First-principles data

formula & symmetry & case & method & remark & maximum zone-center phonon frequency (no LO-TO splitting) [cm⁻¹] & measured \\
\hline
CuInSe$_{2}$ & R$\bar{3}$m & - & PBEsol & without LO-TO splitting & 323 & CuInSe2 (I-42d): highest zone-centre phonon = 212 cm⁻¹ (unpolarised far-infrared reflectivity) \\
cubic SrCl$_{2}$ & - & +2% biaxial strain in the (001) plane & PBE+D3(BJ) & without LO-TO splitting & 186 & - \\
Hf$_{2}$N$_{2}$S & P$\bar{3}$m1 & at 12 GPa & PBEsol & without LO-TO splitting & 675 & - \\
TaAl & P4/mmm & - & LDA & without LO-TO splitting & 307 & - \\
anatase TiO$_{2}$ & I4$_{1}$/amd & - & PBEsol & without LO-TO splitting & 621 & highest zone-centre phonon = 639 cm⁻¹ (anatase, powder, Raman) \\
TiTaMoAl & P4mm & - & r2SCAN & without LO-TO splitting & 315 & - \\
wurtzite AgI & - & at 1 GPa & CHGNet 0.3.0 (machine-learned potential) & doubtful: it relaxed to a cell whose proportions differ from the given one's by over 8%; without LO-TO splitting & 102 & AgI (P63mc): highest zone-centre phonon = 112 cm⁻¹ (nanostructure, Raman scattering) \\
RbN$_{2}$ & I4/mmm & - & PBEsol & without LO-TO splitting & 1913 & - \\
L10 TiAl & - & - & PBEsol & without LO-TO splitting & 309 & - \\
Ga$_{2}$PAs & P3m1 & - & PET-OMAD-S (machine-learned potential) & without LO-TO splitting & 337 & - \\
rhombohedral Sb & R$\bar{3}$m & -1% biaxial strain in the (0001) plane & SevenNet-0 (machine-learned potential) & without LO-TO splitting & 140 & unstrained Sb (A7 (Sb-I), R-3m): highest zone-centre phonon = 149.8 cm⁻¹ (300 K, Raman spectroscopy) \\
TiWMoAl & F-43m & - & r2SCAN & without LO-TO splitting & 341 & - \\
SrAgTeF & P4/nmm & - & PBEsol & without LO-TO splitting & 253 & - \\
Al$_{3}$P$_{2}$As & P3m1 & - & PET-OMat-S (machine-learned potential) & without LO-TO splitting & 427 & - \\
LuYO$_{3}$ & P3m1 & on the lattice of LaYO3 & PET-OMAD-S (machine-learned potential) & without LO-TO splitting & 473 & - \\
CrB-type NbB & Cmcm & +1% uniaxial strain along [010], other dimensions held & SevenNet-0 (machine-learned potential) & without LO-TO splitting & 570 & - \\
Ta$_{2}$Nb$_{3}$ & R$\bar{3}$m & - & r2SCAN & without LO-TO splitting & 190 & - \\
α-Ti & P6$_{3}$/mmc & -0.8% biaxial strain in the (0001) plane & r2SCAN & without LO-TO splitting & 172 & - \\
Ga$_{2}$InP$_{3}$ & P3m1 & - & PET-OMAD-S (machine-learned potential) & without LO-TO splitting & 361 & - \\
NbMoHfC & P$\bar{6}$m2 & - & r2SCAN & without LO-TO splitting & 610 & - \\
rock-salt YAs & Fm-3m & - & PBEsol & without LO-TO splitting & 189 & - \\
Si$_{2}$GeSn & Pmm2 & +2.25% biaxial strain in the (001) plane & GFN1-xTB (tight binding) & without LO-TO splitting & 439 & - \\
β-SiC & - & at 8 GPa & PET-OMAD-S (machine-learned potential) & without LO-TO splitting & 813 & SiC (3C (zinc blende), F-43m) at ambient pressure: highest zone-centre phonon = 797.5 cm⁻¹ (292 K, FTIR reflectance) \\
MgZnSe$_{2}$ & P3m1 & - & LDA & without LO-TO splitting & 301 & - \\
rock-salt TiC & - & - & PBEsol & without LO-TO splitting & 541 & - \\
TiZr2NbN4 & P-6m2 & - & r2SCAN & without LO-TO splitting & 658 & - \\
cristobalite-type BPO$_{4}$ & - & at 3 GPa & PBEsol & without LO-TO splitting & 1091 & - \\
periclase (MgO) & - & +2% biaxial strain in the (111) plane & PBEsol & without LO-TO splitting & 363 & unstrained MgO (rocksalt, Fm-3m): highest zone-centre phonon = 396.5 cm⁻¹ (single crystal, 295 K, infrared reflectance) \\
rock-salt SnAs & - & at 1.5 GPa & PET-MAD-S 1.6 (machine-learned potential) & without LO-TO splitting & 62 & - \\
alpha-GaN & - & - & PBEsol & without LO-TO splitting & 680 & highest zone-centre phonon = 692 cm⁻¹ (300 K, inelastic x-ray scattering) \\
zinc-blende ZnSe & F$\bar{4}$3m & at 3 GPa & PET-OMAD-S (machine-learned potential) & without LO-TO splitting & 224 & ZnSe (zinc blende, F-43m) at ambient pressure: highest zone-centre phonon = 205 cm⁻¹ (powder, 300 K, Raman scattering) \\
B32 NaIn & - & +1.2% biaxial strain in the (001) plane & PBEsol & without LO-TO splitting & 172 & - \\